ordered Ga0.75Al0.25As [P3m1], under uniaxial strain of -1.5% in the [0001] direction / MACE-MPA-0+D3(BJ) (machine-learned potential) (remark: without LO-TO splitting) / highest zone-center phonon 352 cm⁻¹
TiCo2Ta [P4/mmm] / GGA-PBEsol (remark: not the ground state) / density 10.81 g/cm³ / mean distance to the nearest neighbour 2.586 Å / lattice constant a 4.256 Å / lattice constant c 2.940 Å / mean distance from the Ta site to its 8 nearest neighbours 2.586 Å
Be4La2YScO10 [P1], -3% uniaxial strain along [001] / PET-OMat-S (machine-learned potential) / energy relative to the unstrained cell 3.655 meV/atom / uniaxial stress, positive in tension -3.281 GPa
cubic cesium lead bromide [Pm-3m] / GGA-PBEsol / volume 41 Å³ per atom; vs lab value: volume = 40.45 Å³/atom (diffraction)
W3CrO12 [R-3] / GGA-PBE / formation energy -1.9 eV per atom
AlCu [R-3m] / GGA-PBEsol / formation energy -0.1 eV per atom; vs lab value: AlCu (C2/m): formation enthalpy = -9.8 kcal/mol (298 K)
Cd6S4SeTe [P3m1] / GGA-PBE / calculated band gap 0.0 eV
Fe2PtNi5 [Pmm2], under uniaxial strain of +3% in the [001] direction / GGA-PBEsol / density of states within about 0.4 eV of the Fermi level 0.914 states/eV per atom / spin polarisation near the Fermi level -54.88 % / largest spin moment on one atom 2.920 μB / energy relative to the unstrained cell 5.682 meV/atom / uniaxial stress, positive in tension 5.528 GPa